{"formula": "rhombohedral Zr₂CN", "sg": "R3̄m, No. 166", "xc": "revPBE", "DOS within ~0.2 eV of E_F [states/eV per atom]": 0.257, "Fermi velocity averaged over the Fermi surface [10⁵ m/s]": 8.047}
{"formula": "orthorhombic TiTaGe₂", "sg": "Pmm2, No. 25", "xc": "MACE-MPA-0 (machine-learned potential)", "remark": "without LO-TO splitting", "top zone-centre optical mode [1/cm]": 231}
{"formula": "tetragonal CoO", "sg": "P4₂/mmc, No. 131", "xc": "PET-OMat-S (machine-learned potential)", "remark": "doubtful: it relaxed to a cell whose proportions differ from the given one's by over 8%", "min. optical phonon freq. at Γ (imag. as negative) [1/cm]": 140.1}
{"formula": "hexagonal Zr₃Ag₄Ge₂", "sg": "P6̄2m, No. 189", "xc": "GGA-PBE", "formation energy from the elements [eV per atom]": -0.34}
{"formula": "trigonal Bi₂PCl", "sg": "P3m1, No. 156", "xc": "DFT-LDA", "theoretical energy band gap [eV]": 0.00}
{"formula": "hexagonal Nd₃FeGaSe₇", "sg": "P6₃, No. 173", "experimental value": "volume = 24.27 Å³/atom (293 K, diffraction)", "xc": "GGA-PBE", "atomic volume [Å³/atom]": 25.1}
{"formula": "tetragonal Na₂Mg₂CS", "sg": "P4mm, No. 99", "case": "biaxially strained by +0.75% in the (001) plane", "xc": "GGA-PBEsol", "ε_⊥ (normal to the (001) plane) [%]": -0.491}
{"formula": "Fe2AlB2", "sg": "Cmmm", "xc": "GGA-PBE", "formation energy from the elements [eV per atom]": -0.40}